How well do first-principles methods describe AgBiOS (P4/nmm)?

Lattice constant a
- calculated, HSE06+D3: 3.92 Å
- measured: 3.913 Å (tetragonal ZrSiCuAs type, powder XRD)

Band gap
- calculated, DD-r²SCANH with spin-orbit coupling: 1.23 eV
- calculated, OFR2: 0.59 eV
- calculated, rev-vdW-DF2: 0.55 eV
- calculated, vdW-DF2: 0.61 eV
- calculated, r²SCAN: 0.90 eV
- calculated, r²SCAN+D3(BJ): 0.91 eV
- calculated, r²SCAN+rVV10: 0.89 eV
- calculated, HSE: 1.37 eV
- calculated, r²SCAN+D4: 0.85 eV
- calculated, GGA-PBE: 0.56 eV
- calculated, HSE06+D3: 1.38 eV
- calculated, HSE06 with spin-orbit coupling: 1.15 eV
- calculated, DD-r²SCANH: 1.35 eV
- measured: 1.5 eV (tetragonal ZrSiCuAs type, powder, diffuse reflectance UV-Vis)

Lattice constant c
- calculated, HSE06+D3: 9.061 Å
- measured: 9.228 Å (tetragonal ZrSiCuAs type, powder XRD)